First-principles data

RbCuCl3 [Pnma, #62]
functional: r²SCAN
calculated energy gap: 0.15 eV

Li2SrAs2 [P21/m, #11]
functional: HSEsol
net magnetization: 0.00 Bohr magnetons per atom

SrEuCrNbO6 [F-43m]
functional: r²SCAN
largest atomic magnetic moment: 6.73 μB
net magnetization: 0.38 T
Fermi-level spin polarization magnitude: 100 %

Li2Ge2O5 [Ccc2, #37]
functional: r2SCAN+rVV10
ΔH_f: -2.03 eV/atom

Na3ZnO(PO4) [P21, #4]
functional: r²SCAN
calculated minimum direct band gap: 2.69 eV

Ba9FeO10 [P-3m1, #164]
functional: r2SCAN+U
V/N: 21.4 A^3/atom

LaZnPO [P4/nmm]
functional: HSE
calculated energy gap: 1.41 eV
experiment: band gap 1.5 eV (approximate)

CaAl2O4 [Fd-3m, #227]
functional: r²SCAN
bulk modulus: 178 GPa

BaMn2O3 [Immm, #71]
functional: GGA-PBE
largest atomic magnetic moment: 3.73 μB
net magnetization: 0.00 T
E(lowest non-FM order) − E(FM): -202 meV per magnetic atom
experiment: ordered moment 4.7 μB (for Mn, roughly, at 3 K, by neutron diffraction, on a powder)

NaPd2O4 [R-3m, #166]
functional: r²SCAN
ΔH_f: -0.70 eV/atom

K2Tl2Bi [Cmce, #64]
functional: GGA-PBE
ΔH_f: -0.24 eV/atom

TlVF3 [P63/mmc, #194]
functional: r2SCAN+U
net magnetization: 0.00 Bohr magnetons per atom

calcite-type InBO3
functional: r²SCAN
shear modulus: 77 GPa
Young modulus: 201 GPa

TlPd3Se5 [P31m, #157]
functional: a Pourbaix diagram (r2SCAN, with tabulated energies of ions and oxides)
atomic fraction lost to dissolution or gas evolution at pH 1 and 0.8 V (excluding O and H): 67 %
volume ratio of oxygen-containing solid products to the parent phase at pH 1 and 0.8 V: 0.4
ΔG_pbx (pH 1, 0.8 V): 0.25 eV/atom

YHO [Pnma]
functional: r²SCAN
bulk modulus: 124 GPa

ThMn2Al2 [I4/mmm, #139]
functional: r²SCAN
net magnetization: 0.00 Bohr magnetons per atom

CsNaAs2O6 [C2]
functional: HSE
calculated energy gap: 5.52 eV

Cs2BiBS4 [C2/m, #12]
functional: r²SCAN
volumetric mass density: 4.23 g cm⁻³
energy relative to competing phases: 20 meV per atom
cohesive energy: 3.66 eV/atom

K2CuHgI5 [Fmm2]
functional: GGA-PBEsol
ΔH_f: -0.71 eV/atom

Li2Dy3Mg4Ge5 [R-3m]
functional: r²SCAN
V/N: 21.8 A^3/atom

Na2RuOsO6 [P21/c]
functional: r²SCAN
ΔH_f: -1.42 eV/atom

Cs2Ti2O5 [R-3m, #166]
functional: r²SCAN
volumetric mass density: 4.08 g cm⁻³
energy relative to competing phases: 89 meV per atom
cohesive energy: 5.58 eV/atom

NaLaGe [P-62m, #189]
functional: r²SCAN
ΔH_f: -0.58 eV/atom

Li2MgS2 [P3m1, #156]
functional: r2SCANh
calculated energy gap: 4.45 eV